PET-OMat-S (machine-learned potential) predicts that RuPdNi2Si2Ge2 (Pm) (remark: without LO-TO splitting) has a highest-frequency Γ mode without LO–TO splitting of 379 cm⁻¹.
PBEsol gives Ca2TiSnO6 (P4/mmm) (remark: without LO-TO splitting) a highest-frequency Γ mode without LO–TO splitting of 836 cm⁻¹.
PET-MAD-S 1.6 (machine-learned potential) predicts that B5N3P2 (R3m) (remark: without LO-TO splitting) has a highest-frequency Γ mode without LO–TO splitting of 1162 cm⁻¹.
PET-OMAD-S+D3(BJ) (machine-learned potential) predicts that In5Sb4Bi (R3m) (remark: without LO-TO splitting) has a highest-frequency Γ mode without LO–TO splitting of 183 cm⁻¹.
SevenNet-l3i5 (machine-learned potential) gives Ca6ZnCoTi2O12 (R32) (remark: without LO-TO splitting) a highest-frequency Γ mode without LO–TO splitting of 665 cm⁻¹.
rigid-ion Morse (force field) predicts that tausonite (SrTiO3) ((111)-plane biaxial strain: -3%) (remark: without LO-TO splitting) has a highest-frequency Γ mode without LO–TO splitting of 777 cm⁻¹. When unstrained SrTiO3 (cubic perovskite, Pm-3m) is measured, the highest zone-centre phonon is 544 cm⁻¹ (single crystal, 300 K, infrared ellipsometry).
SevenNet-l3i5 (machine-learned potential) predicts that CuMgAlAs2 (Pmmm) (remark: without LO-TO splitting) has a highest-frequency Γ mode without LO–TO splitting of 262 cm⁻¹.
PBE gives GaAs (remark: without LO-TO splitting) a highest-frequency Γ mode without LO–TO splitting of 250 cm⁻¹. When it is measured, the highest zone-centre phonon is 268.2 cm⁻¹ (far-infrared ellipsometry).
PET-OMat-S (machine-learned potential) predicts that HfTaSiGe (Pmn2_1) (remark: without LO-TO splitting) has a highest-frequency Γ mode without LO–TO splitting of 398 cm⁻¹.
PBE predicts that Pb3Sn (R3m) (remark: without LO-TO splitting) has a highest-frequency Γ mode without LO–TO splitting of 133 cm⁻¹.
PBE gives CsPbClBr2 (P4/mmm) (remark: without LO-TO splitting) a highest-frequency Γ mode without LO–TO splitting of 104 cm⁻¹.
MACE-MPA-0 (machine-learned potential) predicts that Ag2SnWS6 (R3) (remark: without LO-TO splitting) has a highest-frequency Γ mode without LO–TO splitting of 376 cm⁻¹.